crystal & symmetry & case & theory & remark & result & observed \\
\hline
HfMo2 & Fd-3m & - & DFT-r2SCAN & - & DOS near E$_F$ (about ±0.4 eV) 0.513 states/eV per atom & - \\
Ta$_2$V intermetallic & Fmmm, No. 69 & (001)-oriented surface, slab thickness = 6.6 Å & MACE-MPA-0 (machine-learned potential) & - & surface formation energy 2.34 J/m2 & - \\
double perovskite cesium silver indium bromide & Fm$\bar{3}$m, No. 225 & - & PET-OMat-S+D3(BJ) (machine-learned potential) & - & mean atomic volume 33.6 Å^3/atom & - \\
pyrite-type magnesium ditelluride & - & - & GLLB-SC & - & electron effective mass m* 0.53 m0 & - \\
CoB & Pnma & (001) surface, 3.9 Å film & DFT-PBEsol & - & surface formation energy 3.50 J/m2 & - \\
IrCoCuAl3 & P4mm & neutral Cu vacancy, 24-atom cell & DFT (LDA) & - & DOS near E$_F$ (about ±0.4 eV) 0.361 states/eV per atom; largest local magnetic moment (spin contribution) 0.003 μB & - \\
2H-tantalum disulfide & P6$_3$/mmc, No. 194 & two-dimensional crystal, 3L & DFT (LDA) & - & cleavage energy 0.28 J/m2 & - \\
ordered Ga$_{0.75}$Al$_{0.25}$As & Pm, No. 6 & neutral Ga vacancy (site 5 of 6), 32-atom cell, μ$_i$ = μ$_i$(pure element) & PET-MAD-S 1.6 (machine-learned potential) & - & E$_{form}$ 3.61 eV & - \\
Fe$_4$Co intermetallic & C2/m, No. 12 & (100)-oriented surface, slab thickness = 10.4 Å & DFT-PBEsol & doubtful & DOS near E$_F$ (about ±0.2 eV) 1.881 states/eV per atom & - \\
MgTe & F-43m & - & DFT-PBEsol & - & mean atomic volume 33.3 Å^3/atom & MgTe (P63mc): volume = 32.42 Å³/atom (diffraction) \\
zinc-blende InSb & F-43m & (110) surface, 9.2 Å film & DFT-r2SCAN & - & valence band maximum below the vacuum level 4.79 eV & ionisation energy = 4.84 eV (single crystal, (110) face, 1x1 surface) \\
Fe2AsI & P-6m2 & - & MACE-MPA-0 (machine-learned potential) & - & G$_{VRH}$ 21.23 GPa; Hill-averaged Young's modulus 55.58 GPa; elastic stiffness constant C$_{11}$ 86.76 GPa; elastic stiffness constant C$_{12}$ 37.94 GPa; elastic stiffness constant C$_{13}$ 23.70 GPa; elastic stiffness constant C$_{33}$ 92.57 GPa & - \\
WGeSi & I4mm & (110) surface, 9.2 Å film & rev-vdW-DF2 & - & DOS near E$_F$ (about ±0.2 eV) 0.612 states/eV per atom & - \\
gamma-lithium metaborate & - & neutral O self-interstitial, periodic cell with 32 atoms & DFT-r2SCAN & - & calculated widest DOS gap near the Fermi level E$_F$ 6.224 eV; calculated E$_{gap}$ (HOMO-LUMO) 6.224 eV & undoped LiBO2 (P21/c): optical gap = 7.56 eV (vacuum-UV transmission cutoff) \\
indium copper oxide InCu$_3$O$_2$ & R$\bar{3}$m, No. 166 & - & DFT-PBE & - & calculated VBM–CBM gap 0.00 eV & - \\
lithium gallate & I4$_1$/amd, No. 141 & (001)-oriented surface, slab thickness = 10.7 Å & SevenNet-l3i5 (machine-learned potential) & - & surface formation energy 0.99 J/m2 & - \\
BaSrNbTiO$_6$ & P4/nmm, No. 129 & - & DFT-PBE & - & DOS near E$_F$ (about ±0.4 eV) 0.196 states/eV per atom & - \\
Ga$_6$P$_3$Sb$_2$As & C2, No. 5 & - & revPBE & - & electron effective mass m* 0.04 m0 & - \\
Nb$_2$SeS$_3$Br$_4$ & Cm, No. 8 & two-dimensional crystal, thickness 1 layer & r2SCAN+D3(BJ) & doubtful & hole eff. mass (directional harmonic avg.) 3.710 m0 & - \\
TaRe intermetallic & Cmmm, No. 65 & (100)-oriented surface, slab thickness = 6.3 Å & DFT (LDA) & - & DOS near E$_F$ (about ±0.2 eV) 0.849 states/eV per atom & - \\
CoNi2Cl5Br & Cm & - & rev-vdW-DF2 & - & magnetic moment 0.78 μB per atom & - \\
tungsten diphosphide & C2/m, No. 12 & (100)-oriented surface, slab thickness = 14.8 Å & DFT-PBEsol & - & WF 4.66 eV & - \\
AlB2-type yttrium diboride & P6/mmm, No. 191 & - & SevenNet-0 (machine-learned potential) & - & mean atomic volume 12.2 Å^3/atom & volume = 12.12 Å³/atom (diffraction) \\
B$_4$PN$_3$ & P$\bar{4}$3m, No. 215 & - & DFT-PBEsol & - & K$_0$ 283 GPa & - \\